DFT results

K₂FeRuO₆ (space group Fm3̄m), (1+1) SL by vdW-DF-C09 -> net magnetization 0.33 Bohr magnetons per atom
L12 MnNi₃ (space group Pm3̄m) by DFT-PBEsol -> net magnetization 1.13 Bohr magnetons per atom; vs experiment: saturation moment per atom = 1.1 μB (Cu3Au(L1_2) type, ordered, extrapolated to 0 K, highest reported value)
MnFe3PdNi (space group Pm) by DFT-r2SCAN -> net magnetization 2.15 Bohr magnetons per atom
Co3Pt (space group Pmmn) by DFT-r2SCAN -> net magnetization 1.49 Bohr magnetons per atom
PuSn2 (space group P6/mmm) by r2SCAN-L -> net magnetization 1.93 Bohr magnetons per atom
CoPdMn₂ (space group R3̄m) by BEEF-vdW -> net magnetization 2.33 Bohr magnetons per atom
Ni₄Au (space group Immm) by MS-B86bl -> net magnetization 0.56 Bohr magnetons per atom
HfVSe₄ (space group P3̄m1), (1+1) SL by HSE06+D3(BJ) -> net magnetization 0.17 Bohr magnetons per atom
MgMnMo₂O₈ (space group P2), (1+1) SL by WC -> net magnetization 0.42 Bohr magnetons per atom
UCuSn (space group P6₃/mmc) by rVV10 -> net magnetization 0.88 Bohr magnetons per atom
HfFeAg₄ (space group F4̄3m) by DFT-HSE06 -> net magnetization 0.31 Bohr magnetons per atom
PrFeGe₂ (space group Cmcm) by DFT-PBEsol -> net magnetization 0.47 Bohr magnetons per atom
MnSeS (space group P3m1), (3+3) SL by rev-vdW-DF2 -> net magnetization 0.90 Bohr magnetons per atom
Fe₆Sc₂N (space group P4/mmm) by r2SCAN-L -> net magnetization 1.19 Bohr magnetons per atom
FePt₄Pd₃ (space group I4/mmm) by DFT-r2SCAN -> net magnetization 0.76 Bohr magnetons per atom
Co₃Ga (space group I4/mmm) by DFT-PBEsol -> net magnetization 0.93 Bohr magnetons per atom
Co₃Ni (space group P4/mmm) by DFT-HSE06 -> net magnetization 1.61 Bohr magnetons per atom
UBiTe (space group P4/nmm) by PBEsol+SOC -> net magnetization 0.73 Bohr magnetons per atom; vs experiment: saturation moment per atom = 0.7333 μB (single crystal, along c, 2 K, VSM magnetisation against field)
ordered NdCd₀.₅Hg₀.₅ (space group P4/mmm), (1+1) SL by r2SCAN+SOC (remark: doubtful: differences from other cells or methods may come from unequal k-meshes, smearings or other settings) -> net magnetization 1.87 Bohr magnetons per atom
MnNi₂Pd₂Cu₃ (space group P4mm), (1+1) SL by DFT-r2SCAN -> net magnetization 0.60 Bohr magnetons per atom
WCo₄Pt (space group F4̄3m) by HISS -> net magnetization 0.91 Bohr magnetons per atom
MnSe (space group P63/mmc) by HSEsol (remark: not the ground state) -> net magnetization 2.46 Bohr magnetons per atom
Gd₂MoO₂ (space group I4/mmm) by PBEsol+SOC -> net magnetization 3.54 Bohr magnetons per atom
MnPtSe2S2 (space group P2/m), 4 + 4 superlattice by r2SCAN+rVV10 -> net magnetization 0.50 Bohr magnetons per atom